Simulation summary

HSEsol gives orthorhombic I (Cmce) a θ_Debye of 113 K. In experiments on it, the Debye temperature is 106 K (measured at about half the Debye temperature).

RPBE gives γ'-Bi2MoO6 (remark: it relaxed far from the starting structure) a calculated direct band gap of 3.43 eV.

r2SCANh gives CoFe2O4 (Imma) (remark: in the model cell's axes, which needn't be the real crystal's) an elastic modulus C11 of 323 GPa, an elastic modulus C12 of 128 GPa, an elastic modulus C13 of 158 GPa, an elastic modulus C33 of 277 GPa, an elastic modulus C44 of 81.4 GPa and an elastic modulus C66 of 57.6 GPa.

BLYP predicts that orthorhombic Th2Se5 (Pbcn) has an a-axis lattice constant of 8.210 angstrom, a b lattice parameter of 10.963 angstrom and a c lattice constant of 8.214 angstrom. Experimentally, Th2Se5 (Pbcn) has a = 7.922, b = 10.716, c = 7.938 Å (diffraction, on the paper's own axes).

rVV10 predicts that rhombohedral Sb (R-3m) has a bulk modulus K of 35 GPa. In experiments on it, the bulk modulus is 38.3 GPa (measurement temperature between 1 and 300 K).

B3LYP predicts that AlB2-type MgB2 (P6/mmm) has an elastic modulus C33 of 292 GPa, an elastic modulus C44 of 65.4 GPa and an elastic modulus C66 of 190 GPa.

B3LYP predicts that rutile MnF2 has a volume per atom of 13.5 Å³ per atom. As measured, it has a volume of 13.10 Å³/atom (diffraction).

r²SCAN gives tetragonal BaMn2P2 (I4/mmm) an elastic modulus C33 of 92.3 GPa.